Relaxed structures from a DFT study of Pd on Ti's site in TiO2 (I41/amd)

They can include metastable forms and reference structures, such as a clean host or a free molecule. Learned potentials proposed many of the starting structures, and made any amorphous part.

A periodic cell (O48PdTi23, charge -2), relaxed in r2SCAN with forces of up to 0.13 eV/Å left:
72
Lattice="0 0 9.58 -7.5551 7.5551 0 -9.4438 -1.8888 4.79" pbc="T T T"
Ti -7.558 6.61 1.143
Ti -3.751 2.839 1.252
O -5.65 2.831 1.606
O -9.437 6.588 1.601
O -3.819 2.833 3.244
O -7.532 2.977 3.156
O -11.327 6.641 3.18
O -7.542 6.662 3.159
O -9.168 0.946 3.483
Ti -9.401 2.816 3.526
Ti -5.661 -0.933 3.583
Ti -5.65 2.832 3.605
Ti -9.43 6.624 3.586
O -5.745 0.942 3.992
O -1.921 0.95 4.033
O -13.161 4.717 4.001
O -5.649 4.745 3.997
O -9.418 4.776 3.958
O -9.518 -0.997 5.465
O -9.557 2.886 5.455
O -5.671 -0.942 5.57
Pd -9.653 0.944 5.573
O -13.215 2.838 5.592
O -5.644 2.839 5.588
O -9.458 6.601 5.587
Ti -9.454 4.723 5.944
Ti -5.716 0.948 6.024
Ti -1.9 0.951 5.997
Ti -13.217 4.729 5.978
Ti -5.653 4.736 5.976
O -3.766 0.925 6.408
O -15.106 4.738 6.371
O -7.549 4.712 6.367
O -11.334 4.761 6.393
O -7.505 0.961 6.467
O -11.397 0.941 6.565
O -5.622 0.944 8.017
O -1.858 0.976 7.971
O -13.215 4.738 7.961
O -9.444 4.656 7.95
O -5.65 4.72 7.967
Ti -7.63 0.95 8.341
Ti -11.267 0.949 8.446
O -9.448 0.965 8.355
Ti -3.788 0.96 8.374
Ti -15.109 4.734 8.37
Ti -11.326 4.725 8.382
Ti -7.552 4.711 8.355
O -7.561 6.566 8.734
O -7.5 -0.942 8.788
O -7.486 2.833 8.793
O -3.735 2.846 8.807
O -11.387 2.858 8.815
O -11.274 6.617 8.784
O -15.08 4.717 10.35
O -7.525 4.733 10.344
O -7.528 0.948 10.438
O -3.756 0.954 10.376
O -11.362 4.747 10.367
O -11.359 0.957 10.462
Ti -7.546 -0.923 10.755
Ti -11.316 2.849 10.782
Ti -7.519 2.829 10.76
Ti -11.325 6.631 10.77
O -9.426 -1.027 11.109
O -9.433 2.933 11.104
O -5.643 -0.923 11.173
O -13.217 2.864 11.196
O -7.518 -1.09 12.734
O -11.313 2.823 12.755
Ti -9.422 -0.931 13.109
Ti -13.206 2.826 13.172

A periodic cell (O48PdTi23, charge -4), relaxed in r2SCAN with forces of up to 0.13 eV/Å left:
72
Lattice="0 0 9.58 -7.5551 7.5551 0 -9.4438 -1.8888 4.79" pbc="T T T"
Ti -7.543 6.585 1.149
Ti -3.731 2.816 1.266
O -5.662 2.8 1.633
O -9.44 6.549 1.585
O -7.562 2.872 3.193
O -11.338 6.63 3.183
O -7.535 6.641 3.179
O -3.813 2.83 3.264
Ti -5.669 -0.95 3.593
Ti -9.428 2.716 3.598
Ti -5.648 2.807 3.593
Ti -9.423 6.581 3.571
O -9.447 4.77 3.929
O -5.703 0.926 4.014
O -1.918 0.948 4.005
O -13.21 4.711 4.006
O -5.674 4.713 3.997
O -9.476 -1.078 5.489
O -9.461 2.935 5.485
O -5.662 -0.959 5.591
Pd -9.382 0.921 5.582
O -13.225 2.821 5.589
O -5.641 2.822 5.596
O -9.493 6.608 5.55
Ti -9.425 4.719 5.939
Ti -5.672 0.941 6.048
Ti -1.872 0.941 5.974
Ti -13.209 4.711 5.987
Ti -5.637 4.712 5.988
O -3.747 0.939 6.418
O -15.086 4.702 6.393
O -11.333 4.729 6.4
O -7.533 4.738 6.375
O -11.395 0.939 6.501
O -7.446 0.994 6.517
O -1.866 0.844 7.972
O -13.212 4.709 7.971
O -9.438 4.66 7.98
O -5.636 4.667 7.964
O -5.592 0.882 8.052
O -9.416 0.942 8.342
Ti -11.233 0.928 8.37
Ti -7.583 0.936 8.393
Ti -3.755 0.937 8.392
Ti -15.1 4.712 8.384
Ti -11.307 4.702 8.385
Ti -7.545 4.707 8.364
O -7.487 6.524 8.728
O -7.498 -0.971 8.804
O -11.37 2.833 8.802
O -7.46 2.805 8.81
O -3.7 2.825 8.797
O -11.296 6.592 8.8
O -11.327 0.938 10.445
O -3.761 0.927 10.392
O -15.034 4.686 10.362
O -11.38 4.72 10.366
O -7.493 4.686 10.355
O -7.523 0.917 10.454
Ti -7.582 -0.947 10.781
Ti -11.295 2.815 10.781
Ti -7.557 2.826 10.786
Ti -11.338 6.594 10.782
O -9.427 -1.128 11.088
O -9.434 2.962 11.086
O -5.654 -0.967 11.194
O -13.203 2.815 11.191
O -7.541 -1.001 12.766
O -9.458 0.923 12.768
O -11.33 2.881 12.762
Ti -9.452 -0.875 13.175
Ti -13.198 2.799 13.173

A periodic cell (O48PdTi23, charge -4), relaxed in r2SCAN with forces of up to 0.12 eV/Å left:
72
Lattice="0 0 9.58 -7.5551 7.5551 0 -9.4438 -1.8888 4.79" pbc="T T T"
Ti -7.565 6.616 1.132
Ti -3.784 2.819 1.245
O -5.674 2.88 1.635
O -9.442 6.588 1.582
O -7.571 2.868 3.179
O -11.331 6.637 3.183
O -7.545 6.646 3.167
O -3.837 2.805 3.255
Ti -5.668 -0.95 3.59
O -9.45 0.924 3.631
Ti -9.441 2.742 3.606
Ti -5.648 2.824 3.609
Ti -9.428 6.602 3.586
O -9.454 4.768 3.919
O -5.706 0.931 4.008
O -1.908 0.961 3.985
O -13.212 4.721 4.001
O -5.684 4.733 3.998
O -9.492 -1.053 5.454
O -9.455 2.909 5.475
O -9.442 6.619 5.547
O -5.669 -0.963 5.581
O -13.242 2.838 5.577
O -5.619 2.843 5.599
Ti -9.436 4.688 5.913
Ti -5.647 0.94 6.03
Ti -1.883 0.956 5.977
Ti -13.221 4.717 5.986
Ti -5.657 4.736 5.983
Pd -9.43 0.873 6.377
O -3.756 0.899 6.407
O -15.105 4.716 6.382
O -11.333 4.736 6.387
O -7.551 4.723 6.368
O -11.443 0.984 6.488
O -7.431 1.01 6.483
O -5.59 0.883 8.04
O -1.871 0.857 7.95
O -9.447 4.641 7.968
O -13.222 4.727 7.967
O -5.656 4.689 7.961
Ti -11.228 0.94 8.373
Ti -3.778 0.933 8.392
Ti -7.641 0.957 8.371
Ti -15.117 4.73 8.376
Ti -11.309 4.702 8.378
Ti -7.558 4.7 8.366
O -7.51 6.538 8.709
O -7.519 -0.95 8.783
O -9.435 0.991 8.789
O -11.412 2.842 8.792
O -7.461 2.816 8.793
O -3.728 2.833 8.784
O -11.291 6.587 8.798
O -7.551 4.693 10.345
O -3.793 0.926 10.385
O -15.103 4.716 10.354
O -11.317 4.714 10.363
O -11.475 0.947 10.465
O -7.387 0.93 10.466
Ti -7.554 -0.908 10.771
Ti -11.327 2.804 10.779
Ti -7.565 2.826 10.789
Ti -11.332 6.591 10.777
O -9.43 -0.967 11.098
O -9.446 2.832 11.105
O -5.641 -1.016 11.187
O -13.23 2.895 11.189
O -7.537 -0.995 12.746
O -11.342 2.873 12.747
Ti -9.445 -0.913 13.155
Ti -13.213 2.811 13.173

A periodic cell (O48PdTi23, charge -4), relaxed in r2SCAN with forces of up to 0.12 eV/Å left:
72
Lattice="0 0 9.58 -7.5551 7.5551 0 -9.4438 -1.8888 4.79" pbc="T T T"
Ti -7.563 6.635 1.147
Ti -3.764 2.843 1.217
O -5.685 2.893 1.638
O -9.433 6.618 1.612
O -3.837 2.746 3.236
O -7.574 2.885 3.207
O -11.33 6.636 3.189
O -7.547 6.585 3.209
Ti -5.665 -0.938 3.573
O -9.41 0.895 3.606
Ti -5.666 2.831 3.593
Ti -9.435 6.574 3.626
Ti -9.44 2.691 3.689
O -5.738 0.934 3.989
O -1.911 0.952 4
O -13.185 4.734 3.989
O -9.463 4.736 3.957
O -5.634 4.735 3.983
O -9.49 -1.057 5.342
O -9.456 2.846 5.527
O -5.684 -0.946 5.567
O -13.329 2.871 5.554
O -5.578 2.86 5.575
O -9.46 6.595 5.572
Ti -9.444 4.618 5.935
Ti -1.902 0.943 5.954
Ti -5.683 0.957 6.002
Ti -13.232 4.731 5.983
Ti -5.636 4.733 5.979
O -3.765 0.931 6.4
O -11.344 4.715 6.386
O -7.547 4.707 6.364
O -15.121 4.759 6.387
O -7.409 1.148 6.468
O -11.483 1.186 6.453
Pd -9.444 0.183 6.845
O -1.873 0.867 7.927
O -5.648 4.708 7.947
O -5.586 0.877 8.036
O -9.451 4.605 7.966
O -13.226 4.766 7.957
Ti -11.31 0.949 8.346
Ti -3.766 0.945 8.378
Ti -7.571 0.98 8.362
Ti -15.124 4.729 8.39
Ti -11.325 4.697 8.384
Ti -7.558 4.7 8.356
O -9.436 1.212 8.569
O -7.535 6.52 8.701
O -7.513 -0.934 8.788
O -7.393 2.847 8.835
O -3.735 2.84 8.772
O -11.486 2.867 8.82
O -11.272 6.595 8.795
O -15.099 4.717 10.35
O -3.746 0.945 10.375
O -11.43 0.952 10.441
O -11.299 4.734 10.376
O -7.577 4.721 10.363
O -7.447 0.945 10.458
Ti -7.542 -0.894 10.746
Ti -11.293 2.807 10.788
Ti -7.562 2.86 10.802
Ti -11.305 6.607 10.77
O -9.43 -0.97 11.051
O -9.445 2.843 11.124
O -5.625 -0.967 11.166
O -13.213 2.913 11.194
O -7.526 -1.04 12.711
O -11.334 2.842 12.773
Ti -9.441 -0.922 13.074
Ti -13.21 2.833 13.166

A periodic cell (O96PdTi47, charge -2), relaxed in r2SCAN:
144
Lattice="0 -7.5551 9.58 0 7.5551 9.58 -11.3326 -7.5551 0" pbc="T T T"
O -3.773 -2.844 0.796
Ti -7.577 -4.765 1.25
O -5.664 -4.738 1.612
O -1.887 -0.928 1.588
O -9.388 -4.948 1.738
O -7.511 -4.67 3.233
O -3.766 -4.705 3.184
O -3.766 -0.895 3.179
O -0.001 -0.921 3.159
Ti -9.463 -8.475 3.587
Ti -5.659 -4.697 3.603
Ti -1.871 -0.923 3.586
Ti -9.449 -4.676 3.651
O -9.493 -6.583 4.026
O -5.668 -6.594 4.003
O -5.624 -2.808 4.01
O -1.884 -2.808 3.982
O -1.842 0.972 4.028
O -9.419 -8.481 5.572
O -9.38 -4.706 5.641
O -5.673 -4.703 5.59
O -1.887 -4.702 5.569
O -5.652 -0.929 5.585
O -1.912 -0.927 5.572
O -1.953 2.849 5.643
Ti -9.477 -10.362 5.994
Ti -9.448 -6.594 6.002
Ti -5.676 -6.594 5.986
Ti -9.419 -2.805 6.001
Ti -5.635 -2.815 6.001
Ti -1.848 -2.813 5.993
Ti -1.887 0.954 6.004
O -11.331 -10.322 6.334
O -7.553 -6.616 6.406
O -3.796 -6.585 6.373
O -7.526 -2.793 6.413
O -3.768 -2.83 6.407
O -3.779 0.94 6.407
O 0.001 0.958 6.396
O 0.001 4.724 6.361
O -1.909 -6.668 7.918
O -9.446 -10.363 7.969
O -9.434 -6.626 7.988
O -5.664 -6.616 7.975
O -9.427 -2.867 7.971
O -5.646 -2.862 7.994
O -1.884 -2.808 7.967
O -5.669 0.938 7.977
O -1.897 0.928 7.989
O -1.905 4.685 7.972
O -11.33 -12.309 8.391
Ti -7.583 -10.422 8.396
Ti -11.331 -6.651 8.407
Ti -7.554 -6.634 8.393
Ti -3.773 -6.617 8.37
Ti -3.747 -2.862 8.395
Ti -7.538 -2.849 8.383
Ti -7.56 0.933 8.372
Ti -3.779 0.926 8.394
Ti 0.001 4.704 8.358
Ti -11.33 -10.497 8.473
O -0.003 6.534 8.714
O -11.329 -8.486 8.772
O -7.537 -8.522 8.804
O -3.78 -8.514 8.784
O -11.33 -4.745 8.789
O -7.543 -4.74 8.794
O -3.735 -4.742 8.808
O -7.55 -0.962 8.785
O -3.795 -0.964 8.805
O -3.789 2.818 8.795
O -11.329 -14.267 10.128
O -0.003 -2.829 10.322
O -7.605 -10.422 10.394
O -7.552 -6.629 10.379
O -3.842 -6.636 10.357
O -3.728 -2.864 10.394
O -7.561 -2.848 10.374
O -7.498 0.916 10.359
O -3.783 0.928 10.379
O 0 0.932 10.381
O -0.001 4.7 10.355
Ti -0.002 -1.043 10.742
Ti -0.003 6.581 10.697
Ti -7.559 -8.528 10.786
Ti -3.775 -8.509 10.774
Ti -3.758 -4.76 10.829
Ti -7.554 -4.74 10.779
Ti -7.562 -0.96 10.774
Ti -3.777 -0.97 10.789
Ti -3.78 2.82 10.781
Ti 0.001 2.791 10.754
O -9.443 -8.51 11.194
O -5.665 -8.55 11.186
O -9.443 -4.731 11.178
O -5.671 -4.738 11.193
O -5.671 -0.995 11.187
O -1.892 -0.954 11.194
O -9.449 -0.935 11.169
O -1.889 2.824 11.177
Pd -0.001 -5.201 11.324
O -1.949 -4.955 11.319
O -7.538 -8.457 12.762
O -7.568 -4.705 12.764
O -3.825 -4.668 12.814
O -0.001 -1.017 12.795
O -7.569 -0.896 12.759
O -3.797 -0.901 12.764
O 0 2.845 12.762
O -0.003 -4.308 13.142
Ti -9.45 -8.49 13.17
Ti -5.662 -8.481 13.171
Ti -9.452 -4.696 13.168
Ti -5.678 -4.697 13.184
Ti -1.889 -4.682 13.233
Ti -5.674 -0.926 13.172
Ti -1.884 -0.943 13.17
Ti -1.881 2.855 13.166
O -9.276 -10.348 13.611
O -9.437 -6.6 13.553
O -5.667 -6.594 13.584
O -9.449 -2.809 13.565
O -5.71 -2.808 13.59
O -2.059 -2.794 13.612
O -1.897 0.954 13.552
O -9.429 -8.482 15.163
O -9.443 -4.703 15.151
O -5.659 -4.703 15.17
O -5.68 -0.929 15.165
O -1.903 -0.929 15.163
Ti -9.437 -6.596 15.54
Ti -1.898 0.951 15.534
Ti -5.66 -6.595 15.567
Ti -5.692 -2.814 15.579
Ti -1.907 -2.812 15.585
O 0 0.913 15.844
O -7.536 -6.586 15.956
O -7.563 -2.832 15.987
O -3.806 -2.792 15.994
O -9.424 -6.672 17.498
O -5.685 -2.863 17.575
Ti -0.004 0.996 17.846
Ti -3.795 -2.845 17.964
O -7.596 -4.746 18.388

A periodic cell (O96PdTi47), relaxed in r2SCAN:
144
Lattice="0 -7.5551 9.58 0 7.5551 9.58 -11.3326 -7.5551 0" pbc="T T T"
O -3.778 -2.834 0.786
Ti -7.531 -4.724 1.164
Ti -0.001 -0.966 1.228
O -5.655 -4.721 1.601
O -1.897 -0.962 1.611
O -7.552 -4.725 3.171
O -3.776 -4.723 3.188
O 0 -0.951 3.195
O -3.781 -0.949 3.186
Ti -9.435 -8.498 3.595
Ti -9.419 -4.72 3.577
Ti -5.661 -4.722 3.591
Ti -5.666 -0.945 3.592
Ti -1.897 -0.949 3.595
O -9.434 -6.61 3.992
O -5.667 -6.609 3.998
O -5.669 -2.835 3.998
O -1.891 -2.838 4.003
O -1.896 0.939 3.994
O -9.446 -8.497 5.583
O -9.457 -4.72 5.565
O -5.668 -4.722 5.578
O -1.886 -4.725 5.587
O -5.667 -0.945 5.58
O -1.887 -0.947 5.582
O -1.876 2.831 5.564
Ti -9.444 -10.386 5.992
Ti -9.446 -6.607 5.981
Ti -5.667 -6.611 5.985
Ti -9.445 -2.831 5.981
Ti -5.667 -2.834 5.986
Ti -1.888 -2.836 5.991
Ti -5.665 0.945 5.985
Ti -1.886 0.942 5.981
O -7.557 -6.605 6.389
O -3.777 -6.612 6.39
O -7.557 -2.838 6.39
O -3.778 -2.832 6.391
O 0 -2.839 6.407
O 0 0.944 6.39
O -3.775 0.95 6.39
O 0.001 4.722 6.39
O -9.442 -10.38 7.979
O -9.446 -6.609 7.97
O -5.668 -6.614 7.971
O -1.89 -6.623 7.979
O -9.445 -2.836 7.971
O -5.668 -2.832 7.972
O -1.891 -2.823 7.977
O -5.663 0.941 7.972
O -1.886 0.944 7.97
O -1.886 4.718 7.969
Ti -7.553 -10.382 8.378
Ti -7.556 -6.611 8.378
Ti -3.778 -6.617 8.377
Ti -7.556 -2.838 8.379
Ti -3.779 -2.823 8.379
Ti -0.001 -2.808 8.393
Ti -7.552 0.933 8.379
Ti -3.775 0.948 8.379
Ti 0 0.948 8.378
Ti 0.001 4.716 8.378
O -11.331 -8.497 8.798
O -7.555 -8.496 8.783
O -3.775 -8.504 8.782
O -11.331 -4.723 8.786
O -7.556 -4.725 8.787
O -3.781 -4.72 8.776
O 0.001 -4.723 8.786
O -7.554 -0.953 8.784
O -3.776 -0.937 8.784
O -3.773 2.835 8.787
O -0.001 6.607 8.797
O -11.327 -14.214 10.389
O -7.531 -10.382 10.359
O -7.555 -6.611 10.366
O -3.804 -6.618 10.358
O -7.554 -2.839 10.367
O -3.796 -2.823 10.361
O -0.006 -2.787 10.389
O -7.537 0.933 10.361
O -3.78 0.949 10.367
O 0 0.952 10.369
O -0.002 4.712 10.368
Ti -3.8 -4.72 10.744
Ti -11.331 -8.48 10.808
Ti -7.551 -8.499 10.774
Ti -3.781 -8.501 10.773
Ti -7.562 -4.726 10.775
Pd 0 -4.722 10.772
Ti -7.552 -0.952 10.775
Ti -3.779 -0.938 10.775
Ti -3.77 2.836 10.776
Ti 0 2.832 10.783
O -9.396 -12.272 11.163
O -9.435 -8.48 11.192
O -5.666 -8.5 11.185
O -9.445 -4.721 11.191
O -5.677 -4.723 11.181
O -1.936 -4.728 11.162
O -9.435 -0.971 11.194
O -5.666 -0.945 11.185
O -1.896 -0.919 11.194
O -1.886 2.832 11.19
O -3.78 -4.72 12.749
O -7.55 -8.496 12.766
O -7.556 -4.723 12.767
O 0.001 -4.721 12.761
O -7.55 -0.946 12.767
O -3.781 -0.943 12.767
O 0.001 -0.941 12.776
O 0.001 2.832 12.771
Ti -9.434 -8.495 13.175
Ti -9.444 -4.719 13.179
Ti -5.67 -4.722 13.17
Ti -1.912 -4.724 13.157
Ti -5.666 -0.944 13.172
Ti -1.897 -0.946 13.175
Ti -1.888 2.83 13.179
O -9.43 -10.384 13.574
O -9.439 -6.606 13.584
O -5.661 -6.609 13.578
O -9.439 -2.833 13.585
O -5.663 -2.835 13.577
O -1.899 -2.834 13.573
O -1.89 0.943 13.585
O -9.447 -8.497 15.163
O -9.447 -4.719 15.167
O -5.666 -4.722 15.158
O -5.667 -0.945 15.16
O -1.886 -0.948 15.163
Ti -9.443 -6.608 15.571
Ti -5.665 -2.834 15.565
Ti -1.886 -2.837 15.561
Ti -1.887 0.941 15.572
O -11.331 -6.603 15.986
O -7.553 -6.611 15.971
O -7.555 -2.831 15.971
O -3.775 -2.838 15.969
O -9.44 -6.622 17.558
O -5.663 -2.833 17.551
Ti -11.33 -6.637 17.973
Ti -3.775 -2.834 17.958
O -7.549 -4.725 18.357

A periodic cell (O96PdTi47, charge +2, atomic moments summing to 1.7 μB), relaxed in r2SCAN:
144
Lattice="0 -7.5551 9.58 0 7.5551 9.58 -11.3326 -7.5551 0" pbc="T T T"
O -3.766 -2.833 0.787
Ti -7.476 -4.725 1.124
O -5.643 -4.722 1.593
O -1.891 -0.95 1.61
O -7.527 -4.724 3.165
O -3.764 -4.723 3.183
O 0.001 -0.981 3.198
O -3.775 -0.928 3.189
Ti -9.435 -8.508 3.592
Ti -9.303 -4.724 3.629
Ti -5.612 -4.724 3.603
Ti -1.895 -0.956 3.595
Ti -5.665 -0.946 3.596
O -9.499 -6.598 3.976
O -5.653 -6.611 3.995
O -5.655 -2.836 3.995
O -1.893 -2.837 4.003
O -1.829 0.955 3.977
O -9.441 -8.492 5.577
O -9.406 -4.722 5.576
O -5.657 -4.723 5.575
O -1.886 -4.725 5.586
O -5.666 -0.946 5.578
O -1.892 -0.938 5.577
O -1.927 2.832 5.576
Ti -9.439 -10.39 5.99
Ti -9.441 -6.622 6.001
Ti -5.664 -6.615 5.985
Ti -9.447 -2.828 5.997
Ti -5.668 -2.832 5.985
Ti -1.896 -2.836 5.988
Ti -5.66 0.94 5.985
Ti -1.881 0.937 5.997
O -7.555 -6.612 6.389
O -3.775 -6.618 6.389
O -11.331 -2.853 6.4
O -7.557 -2.835 6.39
O -3.776 -2.827 6.391
O -0.001 -2.837 6.409
O -3.773 0.943 6.389
O 0.001 0.962 6.4
O -9.443 -10.39 7.975
O -9.446 -6.626 7.972
O -5.668 -6.615 7.971
O -1.888 -6.613 7.975
O -9.448 -2.823 7.973
O -5.668 -2.832 7.972
O -1.889 -2.835 7.976
O -5.662 0.941 7.972
O -1.882 0.932 7.973
O -1.884 4.732 7.971
Ti -7.555 -10.374 8.37
Ti -7.548 -6.614 8.38
Ti -3.776 -6.627 8.37
Ti -7.551 -2.835 8.378
Ti -3.78 -2.815 8.371
Ti -0.004 -2.809 8.377
Ti -7.551 0.925 8.37
Ti -3.779 0.944 8.378
Ti 0.001 0.945 8.379
Ti 0 4.717 8.379
O -11.331 -12.28 8.842
O -11.331 -8.515 8.821
O -7.55 -8.501 8.787
O -3.78 -8.501 8.787
O -11.331 -4.724 8.792
O -7.565 -4.724 8.784
O -3.795 -4.722 8.77
O -11.331 -0.932 8.821
O -7.55 -0.949 8.787
O -3.779 -0.941 8.787
O -3.765 2.833 8.784
O -7.553 -10.387 10.363
O -11.331 -6.607 10.377
O -7.564 -6.614 10.367
O -3.779 -6.614 10.362
O 0 -6.625 10.42
O -7.565 -2.837 10.368
O -3.78 -2.829 10.362
O -0.001 -2.824 10.419
O -7.549 0.938 10.362
O -3.767 0.946 10.368
O 0.001 4.713 10.376
Ti -3.851 -4.721 10.705
Pd -11.331 -12.28 10.828
Ti -11.329 -8.452 10.822
Ti -7.551 -8.498 10.776
Ti -3.779 -8.504 10.775
Ti -7.579 -4.727 10.764
Ti -7.55 -0.954 10.775
Ti -3.779 -0.937 10.775
Ti -3.75 2.835 10.764
Ti 0.001 2.83 10.785
Ti 0.001 6.556 10.821
O -9.41 -12.279 11.162
O -9.439 -8.496 11.19
O -5.665 -8.501 11.183
O -9.451 -4.723 11.189
O -5.688 -4.724 11.173
O -1.921 -4.724 11.162
O -9.44 -0.949 11.189
O -5.665 -0.947 11.182
O -1.89 -0.94 11.19
O -1.879 2.831 11.189
O -3.804 -4.723 12.746
O -11.331 -12.277 12.763
O -11.329 -8.468 12.778
O -7.554 -8.516 12.77
O -11.331 -4.723 12.772
O -7.566 -4.724 12.762
O -3.775 -0.962 12.769
O -7.555 -0.93 12.769
Ti -9.434 -8.489 13.175
Ti -9.452 -4.721 13.184
Ti -5.719 -4.722 13.182
Ti -2.028 -4.721 13.207
Ti -5.665 -0.946 13.174
Ti -1.894 -0.937 13.172
Ti -1.879 2.83 13.184
O -9.498 -10.401 13.557
O -9.436 -6.609 13.583
O -5.674 -6.61 13.576
O -9.436 -2.834 13.582
O -5.677 -2.836 13.576
O -1.83 -2.849 13.555
O -1.891 0.943 13.582
O -9.44 -8.508 15.157
O -9.447 -4.721 15.166
O -5.674 -4.723 15.156
O -1.89 -0.955 15.157
O -5.666 -0.946 15.158
Ti -9.433 -6.611 15.568
Ti -5.666 -2.832 15.566
Ti -1.889 -2.825 15.58
Ti -1.891 0.943 15.57
O -11.33 -6.609 15.989
O -7.554 -6.619 15.971
O -7.556 -2.827 15.97
O -3.775 -2.833 15.969
O -9.441 -6.613 17.556
O -5.663 -2.832 17.552
Ti -11.327 -6.639 17.955
Ti -3.783 -2.832 17.96
O -7.534 -4.724 18.35

A periodic cell (O96PdTi47, charge +4), relaxed in r2SCAN with forces of up to 0.20 eV/Å left:
144
Lattice="0 -7.5551 9.58 0 7.5551 9.58 -11.3326 -7.5551 0" pbc="T T T"
O -3.691 -2.815 0.799
O -10.582 -6.371 1.097
Ti -7.359 -4.766 1.118
O -5.63 -4.674 1.561
O -1.839 -0.771 1.592
O -7.679 -4.722 3.035
O -11.318 -8.556 3.219
O -3.809 -4.721 3.185
O -3.765 -0.939 3.166
Ti -9.413 -8.528 3.616
Ti -5.669 -4.717 3.604
Ti -1.888 -0.913 3.587
Ti -9.445 -4.746 3.735
O -9.489 -6.631 4.013
O -5.733 -6.598 3.978
O -5.72 -2.84 3.976
O -1.915 -2.816 3.981
O -1.834 0.981 3.987
O -5.707 -4.718 5.548
O -9.442 -8.518 5.607
O -9.45 -4.725 5.585
O -1.894 -4.706 5.583
O -5.656 -0.952 5.558
O -1.904 -0.921 5.568
O -1.902 2.857 5.597
Ti -9.449 -10.419 5.996
Ti -9.448 -6.671 6.015
Ti -5.708 -6.614 5.975
Ti -9.45 -2.781 6.005
Ti -5.694 -2.82 5.976
Ti -1.933 -2.814 5.963
Ti -5.633 0.933 5.965
Ti -1.891 0.949 5.995
O -7.576 -6.613 6.394
O -3.809 -6.581 6.376
O -7.582 -2.841 6.393
O -3.806 -2.839 6.375
O -0.023 -2.817 6.378
O -3.769 0.962 6.378
O -0.005 0.96 6.4
O -0.015 4.741 6.42
O -9.482 -10.473 7.983
O -9.459 -6.632 7.989
O -5.69 -6.616 7.966
O -1.915 -6.623 7.969
O -9.474 -2.775 7.991
O -5.689 -2.834 7.966
O -1.92 -2.81 7.955
O -5.655 0.92 7.954
O -1.892 0.947 7.975
O -1.891 4.796 7.992
Ti -0.043 -2.761 8.315
Ti -7.586 -10.412 8.379
Ti -7.558 -6.635 8.397
Ti -3.802 -6.618 8.374
Ti -7.57 -2.853 8.383
Ti -3.808 -2.815 8.369
Ti -7.527 0.899 8.358
Ti -3.785 0.949 8.384
Ti -0.013 0.975 8.358
Ti -0.021 4.74 8.367
O -7.574 -8.533 8.793
O -3.804 -8.489 8.784
O -0.154 -4.75 8.828
O -7.597 -4.741 8.785
O -3.812 -4.715 8.773
O -7.568 -0.965 8.781
O -3.789 -0.938 8.785
O -0.003 -0.942 8.782
O -3.775 2.844 8.789
O -0.01 2.87 8.791
O -0.004 6.756 8.948
O -0.047 -2.771 10.34
O -7.712 -10.451 10.378
O -7.555 -6.636 10.373
O -3.827 -6.6 10.361
O -7.565 -2.853 10.367
O -3.774 -2.83 10.361
O -7.481 0.91 10.353
O -0.013 0.95 10.361
O -3.78 0.954 10.368
O -0.044 4.699 10.408
Ti -3.9 -4.712 10.715
Ti -7.56 -8.537 10.769
Ti -3.762 -8.485 10.773
Ti -11.325 -4.774 10.804
Ti -7.589 -4.749 10.763
Pd -0.13 -4.623 10.806
Ti -7.526 -0.978 10.772
Ti -3.781 -0.93 10.77
Ti -0.001 -0.885 10.829
Ti -3.699 2.847 10.755
O -9.619 -12.908 10.903
Ti -11.307 -1.127 10.853
O -5.669 -8.561 11.158
O -9.454 -8.482 11.191
O -9.462 -4.727 11.184
O -5.704 -4.709 11.182
O -1.985 -4.71 11.204
O -9.428 -0.991 11.197
O -5.659 -0.983 11.182
O -1.891 -0.94 11.189
O -1.881 2.813 11.199
O -11.323 -12.152 12.754
O -7.554 -8.501 12.761
O -7.575 -4.735 12.765
O -3.801 -4.715 12.767
O -7.55 -0.95 12.768
O -3.785 -0.917 12.767
O -0.007 -0.925 12.775
O -0.011 2.834 12.773
Ti -5.665 -8.505 13.149
Ti -9.434 -8.498 13.165
Ti -9.458 -4.727 13.181
Ti -5.722 -4.713 13.2
Ti -2 -4.688 13.247
Ti -5.662 -0.948 13.181
Ti -1.913 -0.916 13.174
Ti -1.906 2.851 13.194
O -9.451 -10.382 13.575
O -9.438 -6.613 13.578
O -5.653 -6.613 13.557
O -9.428 -2.846 13.589
O -5.675 -2.832 13.587
O -1.904 -2.81 13.583
O -1.907 0.96 13.584
O -9.46 -8.496 15.167
O -9.457 -4.732 15.165
O -5.69 -4.725 15.161
O -5.667 -0.941 15.161
O -1.909 -0.927 15.169
Ti -9.382 -6.606 15.55
Ti -5.681 -2.831 15.579
Ti -1.915 -2.793 15.59
Ti -1.962 0.96 15.559
O -7.539 -6.646 15.948
O -7.572 -2.836 15.985
O -3.79 -2.839 15.985
O -0.004 0.94 15.967
O -9.428 -6.566 17.54
O -5.683 -2.827 17.575
Ti -11.321 -6.583 17.808
Ti -3.807 -2.821 17.968
O -7.491 -4.753 18.331
